## orthorhombic SrHfO3 (strontium hafnium oxide) (space group Imma, No. 74)
WC results
me*: 0.55 m_e

## tetragonal Ga4AlP2As3 (space group I-4m2, No. 119)
GGA-PBEsol results
me*: 0.08 m_e

## MgZn2Te3 (space group P-4m2), +6.75% shear strain between [100] and [001]
GGA-PBEsol results
me*: 0.11 m_e

## antifluorite disodium selenide, +2% biaxial strain parallel to (110), zero out-of-plane strain
PBEsol+SOC results
me*: 0.22 m_e

## tetragonal K2SbNbO6 (space group P4/mmm, No. 123)
GGA-PBEsol results
me*: 0.23 m_e

## rhombohedral YInAl2O6 (space group R32, No. 155)
AM05 results
me*: 0.35 m_e

## defect chalcopyrite cadmium selenogallate (space group I-4, No. 82), -3% biaxial strain parallel to (001)
GGA-PBEsol results
me*: 0.12 m_e
experiment: unstrained CdGa2Se4 (I-4): electron mass 0.14 m_e (single crystal, 13 K, analysis of measured exciton spectra)

## hexagonal In2SeS (space group P-6m2, No. 187)
PBE+D3(BJ) results
me*: 0.10 m_e